Simulation summary

[r2SCAN] Cd3Zn12RuSe16 (I-42m): mean atomic volume = 24 A^3/atom
[r2SCAN] Ti₂VNi₁₂Al (P6̄m2): mean atomic volume = 11 A^3/atom
[r2SCAN] AlMo₄Se₈ (F4̄3m): mean atomic volume = 21 A^3/atom
[r2SCAN] CuPd5Se8 (C2/m): mean atomic volume = 20 A^3/atom
[r2SCAN] TaW₇ (P4/mmm): mean atomic volume = 16 A^3/atom
[r2SCAN] C₄H₄N₈ (P2₁/c): mean atomic volume = 10 A^3/atom; vs experiment: volume = 10.39 Å³/atom (93 K, diffraction)
[r2SCAN] Sr16Y7AlTa8O48 (I4/m): mean atomic volume = 14 A^3/atom
[r2SCAN] skutterudite CoP₃: mean atomic volume = 14 A^3/atom; vs experiment: volume = 14.33 Å³/atom (diffraction)
[r2SCAN] SrAl₂Ge₂ (P3̄m1): mean atomic volume = 23 A^3/atom
[optB86b-vdW] NdTeSe₂ (Cmcm): mean atomic volume = 27 A^3/atom
[r2SCANh] ZnSiAsP (I2₁2₁2₁): mean atomic volume = 20 A^3/atom
[HSE06] Ba₁₅Zr₄Ti₁₂GeO₄₈ (Cm): mean atomic volume = 13 A^3/atom
[r2SCAN] Er₂Ru₃Ge₅ (Ibam): mean atomic volume = 17 A^3/atom
[r2SCAN] kesterite CuZn₂InS₄: mean atomic volume = 20 A^3/atom
[B3LYP] BaTa2O6 (P-31m): mean atomic volume = 16 A^3/atom
[HSE06] La₄O₄Se₃ (Amm2): mean atomic volume = 21 A^3/atom; vs experiment: volume = 21.19 Å³/atom (diffraction)